Simulation summary

VMoMnFeAl (R3m) / HSE06 / calculated band gap: 0.00 eV
MnPt3La2Si4 (P-4m2, #115) / HSE06 / calculated band gap: 0.00 eV
Sc4ZrN5 (Immm), (010) surface, 6.7 Å film / HSE12s / calculated band gap: 0.00 eV
RuS (P4/nmm), sheet, 4 layers / HSE06+D3(BJ) / calculated band gap: 0.00 eV
NaCP (Pmmn, #59) / optB88-vdW / calculated band gap: 2.16 eV
TbIr2B2 (Fddd) / PBEsol+SOC / calculated band gap: 0.00 eV
ZnGePAs (Cc, #9), (010) face, 11.8 Å film / PBEsol / calculated band gap: 0.52 eV
Al2Se2S (P1, #1) / HSE06 / calculated band gap: 2.82 eV
Cu4ScLa (P6/mmm, #191), (10-10) face, 14.6 Å film / r2SCAN+rVV10 / calculated band gap: 0.00 eV
CaZnSn (F-43m), (110) surface, 7.0 Å film / HSE06 / calculated band gap: 0.41 eV
CuBSTe (I2_12_12_1, #24) / HSE06 / calculated band gap: 1.66 eV
LaFeSi3 (I4mm), (100) surface, 4.1 Å film / r2SCAN+rVV10 / calculated band gap: 0.00 eV
NiCaSb2 (P4/nmm, #129) / r2SCAN+rVV10 / calculated band gap: 0.00 eV
AlZrSc2C (P4/mmm, #123) / HSE06 / calculated band gap: 0.00 eV
Cu2Mg2Ca, (010)-oriented film, about 9 Å thick (on the ordered crystal's own axes), with In for the outermost Mg / LDA / calculated band gap: 0.00 eV
TiNi3Zn2 (P-3m1) / LDA / calculated band gap: 0.00 eV
PdLaSi (P6_3/mmc, #194), (11-20) face, 4.2 Å film / HSE06 / calculated band gap: 0.00 eV
YGaN2 (P3m1), (11-20) surface, 3.5 Å film / HSEsol / calculated band gap: 2.59 eV
NiTe (R3m), sheet, 1 layer / HSE06+D3(BJ) / calculated band gap: 0.00 eV
Ti7Ni6 (R-3m), (10-11) surface, 4.1 Å film / HSE06 / calculated band gap: 0.00 eV
Cu3Ni3Ti2 (R32, #155), (10-10) face, 3.9 Å film / HSE06 / calculated band gap: 0.00 eV
Zn6Ag5CuSr6 (P-62m, #189) / HSE06 / calculated band gap: 0.00 eV
CaTiS3 (I4/mcm) / r2SCAN+D3(BJ) / calculated band gap: 0.17 eV
ScNi2Al2 (P4/nmm), (100) surface, 7.6 Å film / HSE06 / calculated band gap: 0.00 eV
ZrS2Br2 (C2/m) / HSE06+D3 / calculated band gap: 2.40 eV
SnVTi2 (P4/mmm, #123), (110) face, 9.3 Å film / HSE03 / calculated band gap: 0.00 eV
RuNb8 (I4/mmm, #139), (101) face, 6.1 Å film / GAM / calculated band gap: 0.00 eV
ordered Sn0.25Si0.75 (Imm2, #44), (010) face, 19.8 Å film, hydrogen-capped / N12-SX / calculated band gap: 1.01 eV
InAlAsSb (Pmn21), (100) surface, 15.1 Å film / HSE06 / calculated band gap: 1.57 eV
TaCs3S2Se2 (Fmm2, #42) / LDA / calculated band gap: 2.40 eV
InScS2, (11-20)-oriented film, about 7 Å thick (on the ordered crystal's own axes), with Te for the outermost S / HSEsol / calculated band gap: 1.37 eV
3R-AgScO2, (11-20) face, 9.6 Å film / HSE06 / calculated band gap: 3.56 eV [measured: bulk AgScO2 (R-3m): optical gap = 3.8 eV (powder, diffuse reflectance)]